Computed values

* cubic scandium oxide in Ia-3: BEEF-vdW a 9.925 Å [observed: a = 9.81 Å (body-centred cubic)]
* La₃LuSe₆ in Pnnm: DFT (PBE) a 14.770 Å, unit-cell edge length b 17.812 Å, lattice parameter c 4.192 Å [observed: a = 14.62, b = 17.574, c = 4.154 Å (single crystal, 193 K, single-crystal X-ray diffraction, on the paper's own axes)]
* lithium fluoride (LiF): optB86b-vdW a 4.030 Å [observed: a = 4.03 Å (rock-salt)]
* magnetite (iron(II,III) oxide): r2SCAN meta-GGA a 8.354 Å [observed: a = 8.396 Å (diffraction)]
* Al₂Li₃ in R-3m: MS2 a 4.436 Å, lattice parameter c 14.003 Å [observed: a = 4.508, c = 14.259 Å]
* PbB4O7 in Pmn21: LAK a 10.927 Å, unit-cell edge length b 4.493 Å, lattice parameter c 4.280 Å [observed: a = 10.86, b = 4.463, c = 4.251 Å (293 K, diffraction, on the paper's own axes)]
* D03 Fe₃Ga: rVV10 a 5.775 Å [observed: a = 5.812 Å]
* double hexagonal close-packed lanthanum: HSE06 hybrid DFT a 3.814 Å, lattice parameter c 12.269 Å [observed: a = 3.774, c = 12.171 Å (α, hP4, 298 K)]
* Ru₂Si₂U in I4/mmm: optB88-vdW a 4.167 Å, lattice parameter c 9.558 Å [observed: a = 4.124, c = 9.582 Å (body-centred tetragonal, 4.2 K, quoted earlier experiment)]
* lanthanum hexaboride (LaB₆) in Pm-3m: PBE+D3 a 4.123 Å [observed: a = 4.16 Å (CaB6 type (D21))]
* B2 InPd: r2SCAN+D3 a 3.248 Å [observed: a = 3.25 Å (B2)]
* Sr2Si5N8 in Pmn21: HSEsol a 5.670 Å, unit-cell edge length b 6.796 Å, lattice parameter c 9.280 Å
* AuIn2 in Fm-3m: optB86b-vdW a 6.620 Å [observed: a = 6.515 Å (fluorite type)]
* c-zirconium(IV) nitride: HSE06 hybrid DFT a 6.737 Å [observed: a = 6.74 Å (powder)]
* antimony pentoxide (Sb₂O₅) in C2/c: AM05 a 12.746 Å, unit-cell edge length b 4.845 Å, lattice parameter c 5.472 Å, interaxial angle β 103.59 degrees [observed: a = 12.65, b = 4.78, c = 5.42 Å (powder, X-ray diffraction, on the paper's own axes)]
* C14 ScFe2 in P63/mmc: DFT (PBE) a 4.910 Å, lattice parameter c 8.055 Å [observed: a = 4.953, c = 8.093 Å (C14 MgZn2 type, polycrystal, X-ray diffraction)]
* sodium lutetium sulfide (NaLuS₂) in R-3m: optB86b-vdW a 3.873 Å, lattice parameter c 19.765 Å [observed: a = 3.891 Å (X-ray diffraction)]
* fluorapatite (calcium fluoride phosphate): r2SCAN+D4 a 9.331 Å, lattice parameter c 6.851 Å [observed: a = 9.37, c = 6.88 Å (apatite)]
* lillianite (Bi₂Pb₃S₆): BLYP a 4.172 Å, unit-cell edge length b 14.064 Å, lattice parameter c 21.552 Å [observed: a = 4.09, b = 13.58, c = 20.51 Å (diffraction, on the paper's own axes)]
* BrFeO₅Te₂ in P2₁/c: revPBE (remark: it relaxed far from the starting structure) a 17.388 Å, unit-cell edge length b 6.756 Å, lattice parameter c 15.138 Å, interaxial angle β 102.95 degrees
* Fe₂LuO₄ in R-3m: PBE+D3 (remark: D3 may have made this false) a 3.412 Å, lattice parameter c 25.140 Å [observed: a = 3.433, c = 25.227 Å (rhombohedral layered Fe2LuO4, ceramic, hexagonal setting, X-ray diffraction)]
* beta-B₂HfO₅: DFT (PBEsol) a 4.377 Å, unit-cell edge length b 6.900 Å, lattice parameter c 8.964 Å, interaxial angle β 90.70 degrees [observed: a = 4.385, b = 6.906, c = 8.976 Å (X-ray diffraction, on the paper's own axes)]
* A15 Nb3Sn in Pm-3n: HSE06 hybrid DFT a 5.282 Å [observed: a = 5.29 Å]
* K3Ta2AsS11 in Cc: vdW-DF3-opt2 a 14.275 Å, unit-cell edge length b 12.328 Å, lattice parameter c 9.427 Å, interaxial angle β 100.26 degrees
* bismuth germanate (Bi₄Ge₃O₁₂) in I-43d: BLYP a 10.882 Å [observed: a = 10.527 Å (eulytite type)]
* Br₅Pb₂Rb in I4/mcm: vdW-DF-cx a 8.369 Å, lattice parameter c 14.390 Å [observed: a = 8.445, c = 14.593 Å (tetragonal (NH4)Pb2Br5 type, 300 K, synchrotron X-ray powder diffraction)]
* molybdenum sesquisulfide (Mo₂S₃) in P2₁/m: r2SCAN+D4 a 6.106 Å, unit-cell edge length b 3.196 Å, lattice parameter c 8.650 Å, interaxial angle β 102.53 degrees
* alpha-zinc phosphide in P4₂/nmc: revPBE a 8.183 Å, lattice parameter c 11.551 Å [observed: a = 8.11, c = 11.47 Å (Zn3P2 type)]
* pyrite-type manganese ditelluride: revPBE+D3 (remark: D3 may have made this false) a 6.442 Å [observed: a = 6.95 Å (C2 (pyrite type), diffraction)]
* iridarsenite (IrAs2) in P21/c: r2SCAN+D3 a 6.060 Å, unit-cell edge length b 6.072 Å, lattice parameter c 6.162 Å, interaxial angle β 112.97 degrees [observed: a = 6.055, b = 6.072, c = 6.159 Å (powder, on the paper's own axes)]
* Cu2Sb in P4/nmm: r2SCAN meta-GGA a 3.999 Å, lattice parameter c 6.057 Å [observed: a = 3.992, c = 6.091 Å (tetragonal)]
* strontium aluminum niobate (Sr₂AlNbO₆) in Fm-3m: HSE06 hybrid DFT a 7.771 Å [observed: a = 7.786 Å (experimental cell edge)]